Simulation summary

MgCdTe2 (P3m1), +0.75% biaxial strain in the (0001) plane / PBE+SOC / theoretical lowest direct band-gap energy E_dir: 1.239 eV
Cu8O2SeS (F-43m), -3% biaxial strain in the (001) plane, other dimensions held / GGA-PBEsol / theoretical lowest direct band-gap energy E_dir: 0.899 eV
trigonal W2SeTe3 (P3m1, #156), at 4.5 GPa / HSE06@PBE / theoretical lowest direct band-gap energy E_dir: 1.400 eV
cubic BiRb3 (Fm-3m, #225), +1.6% uniaxial strain along [110] / LAK / theoretical lowest direct band-gap energy E_dir: 0.391 eV
In4TeSe2S, sheet / HSE06@PBE / theoretical lowest direct band-gap energy E_dir: 1.985 eV
TlI, ultrathin sheet / PBE0@PBE / theoretical lowest direct band-gap energy E_dir: 4.178 eV
beta-Si3N4 (P63/m), at 4 GPa / HSE06@PBE / theoretical lowest direct band-gap energy E_dir: 6.093 eV; vs experimental value: Si3N4 (Fd-3m) at ambient pressure: band gap 5.05 eV
spinel In2CdO4 (Fd-3m, #227) / DFT-LDA / theoretical lowest direct band-gap energy E_dir: 0.945 eV
cubic LaSrKTeO6 (F-43m, #216) / HSE / theoretical lowest direct band-gap energy E_dir: 4.718 eV
rutile GeO2, at 6 GPa / HSE06@PBE / theoretical lowest direct band-gap energy E_dir: 3.756 eV; vs experimental value: GeO2 (rutile, P42/mnm) at ambient pressure: band gap 4.68 eV (10 K, optical absorption)
monoclinic HfO2 (P21/c, #14), -1% uniaxial strain along [001] / HSE06@PBE / theoretical lowest direct band-gap energy E_dir: 6.014 eV; vs experimental value: unstrained HfO2 (monoclinic, P21/c): smallest direct gap 5.61 eV (powder, 300 K, diffuse reflectance)
tetragonal Li6O2ClBr (P4/mmm, #123), +3.6% uniaxial strain along [001], other dimensions held / DFT-LDA / theoretical lowest direct band-gap energy E_dir: 4.308 eV
orthorhombic WHfO5 (Pmn21, #31) / PW91 / theoretical lowest direct band-gap energy E_dir: 0.942 eV
beta-SiC, at 6 GPa / B3PW91 / theoretical lowest direct band-gap energy E_dir: 6.228 eV; vs experimental value: SiC (3C, F-43m) at ambient pressure: smallest direct gap 6.0 eV (298 K)
WSeS, ultrathin sheet, +0.75% uniaxial strain along a shortest lattice vector / GGA-PBE / theoretical lowest direct band-gap energy E_dir: 1.617 eV
WO3 (Cmcm), -1% uniaxial strain along [100] / r²SCAN / theoretical lowest direct band-gap energy E_dir: 1.751 eV; vs experimental value: unstrained WO3 (P21/c): smallest direct gap 3.5 eV (direct optical gap, photoelectrochemical)